{"formula": "RuCoNi2Al5", "sg": "Pmm2", "case": "at 16 GPa", "xc": "r²SCAN", "remark": "doubtful", "largest spin moment on one atom [μB]": 1.540}
{"formula": "TaTi3Si4", "sg": "Pmmm", "case": "+3% uniaxial strain along [100]", "xc": "GGA-PBEsol", "lattice constant a [Å]": 3.661, "lattice constant b [Å]": 4.282, "lattice constant c [Å]": 7.457, "density [g/cm³]": 6.207, "mean distance to the nearest neighbour [Å]": 2.605, "shortest distance from Si to its first shell of neighbours [Å]": 2.587}
{"formula": "monoclinic RuIrGeSi", "sg": "#4", "xc": "r²SCAN", "mean distance from the Ir site to its 13 nearest neighbours [Å]": 2.792}
{"formula": "SnSSe", "case": "two-dimensional crystal, +2% biaxial strain in its plane", "xc": "GGA-PBEsol", "remark": "without LO-TO splitting", "highest zone-center phonon frequency [cm⁻¹]": 313}
{"formula": "wurtzite ZnS", "sg": "P63mc", "case": "+0.75% biaxial strain in the (10-10) plane", "xc": "HSE06@PBE", "calculated smallest direct gap [eV]": 3.364, "measured": "unstrained ZnS (2H, P63mc): band gap = 3.91 eV (2 K, gap at Gamma)"}
{"formula": "monoclinic Sc4YInN6", "sg": "#12", "xc": "GGA-PBEsol", "formation energy [eV per atom]": -1.64}
{"formula": "BiInSe3", "case": "sheet", "xc": "GGA-PBEsol", "lowest optical phonon at the zone centre (negative if imaginary) [cm⁻¹]": 31.78}
{"formula": "β-tin", "xc": "PW91", "remark": "without LO-TO splitting", "highest zone-center phonon frequency [cm⁻¹]": 124, "measured": "highest zone-centre phonon = 125.1 cm⁻¹ (beta-Sn, body-centred tetragonal, 300 K, Raman scattering)"}
{"formula": "trigonal Ge2As2Te5", "sg": "#164", "case": "+2.4% biaxial strain in the (0001) plane, other dimensions held", "xc": "rev-vdW-DF2", "energy relative to the unstrained cell [meV/atom]": 11.27, "mean in-plane stress, positive in tension [GPa]": 2.493}
{"formula": "cubic tellurium (Te)", "sg": "#221", "case": "+3% shear strain between [110] and [001]", "xc": "GGA-PBEsol", "mean distance to the nearest neighbour [Å]": 3.152, "shortest distance from Te to its first shell of neighbours [Å]": 3.152, "longest distance from Te to its first shell of neighbours [Å]": 3.152}
{"formula": "corundum-type V2O3", "sg": "R-3c", "xc": "PET-OMat-S (machine-learned potential)", "volume [Å³ per atom]": 10.7, "measured": "volume = 9.88 Å³/atom (diffraction)"}
{"formula": "CoNi", "sg": "R-3m", "xc": "EAM (force field)", "remark": "doubtful: it relaxed to a cell whose proportions differ from the given one's by over 8%", "volume [Å³ per atom]": 11.2}